Computed values

Experiment gives MnTiO3 (R-3) a formation enthalpy of -1359 kJ/mol (298 K, Kubaschewski's thermochemical tables).
Q: What does BLYP give for manganese titanate-I?
A: The E_f is -2.54 eV/atom.

Measurements on FeSi (P213) find a formation enthalpy of -19 kcal/mol (298 K).
Task: estimate the PET-OMat (a learned potential that was trained on PBE), at its own relaxed structure and not DFT's result for ε-iron monosilicide.
Answer: E_f -0.51 eV/atom

Q: What does rev-vdW-DF2 give for spinel zinc thiochromite (Fd-3m, No. 227)?
A: The E_f is -0.82 eV/atom.

In experiments on BaO (Fm-3m), the formation enthalpy is -548 kJ/mol (quoted experimental value).
Task: estimate the PET-OMATPES (a learned potential that was trained on r2SCAN), at its own relaxed structure and not DFT's result for rocksalt barium oxide (Fm-3m, No. 225).
Answer: E_f -2.83 eV/atom

Task: estimate the LAK result for molybdenum borocarbide (Cmcm, No. 63).
Answer: E_f -0.21 eV/atom

As measured, TiCo (Pm-3m) has a formation enthalpy of -82.6 kJ/mol (298 K, direct synthesis calorimetry).
Q: What does PBE give for B2 TiCo (Pm-3m, No. 221)?
A: The E_f is -0.41 eV/atom.

Task: estimate the SCAN result for cesium metavanadate (Pbcm, No. 57).
Answer: E_f -2.59 eV/atom

Experiment gives WOCl4 (I4) a formation enthalpy of -671.11 kJ/mol (single crystal, 298.15 K, solution calorimetry).
Q: What does optB86b-vdW give for tungsten oxytetrachloride (I4, No. 79)?
A: The E_f is -1.39 eV/atom.

Q: What does PBE+D3 give for BaZnF4 (Cmc21)?
A: The E_f is -3.13 eV/atom.

Measurements on SrS (Fm-3m) find a formation enthalpy of -108.1 kcal/mol (NaCl type).
Task: estimate the PBE0 result for rocksalt strontium sulfide.
Answer: E_f -2.36 eV/atom

Q: What does LAK give for Cd4As2Br3 (Pa-3, No. 205)?
A: The E_f is -0.72 eV/atom.

Q: What does PBE give for chromium aluminum carbide MAX phase (P63/mmc, No. 194)?
A: The E_f is -0.18 eV/atom.

When FeSiO3 (Pbca) is measured, the formation enthalpy is -2388.8 kJ/mol for Fe2Si2O6 (ferrosilite, 298 K).
Q: What does MS2 give for FeSiO3 (Pbca)?
A: The E_f is -2.11 eV/atom.

Q: What does r2SCAN, corrected for spin-orbit coupling give for weissbergite (thallium antimony sulfide)?
A: The E_f is -0.38 eV/atom.

Task: estimate the r2SCAN+rVV10 result for YCo3B2 (P6/mmm).
Answer: E_f -0.42 eV/atom

Q: What does PET-OMATPES (a learned potential that was trained on r2SCAN), at its own relaxed structure and not DFT's give for titanium tetrachloride (P21/c, No. 14)?
A: The E_f is -1.82 eV/atom.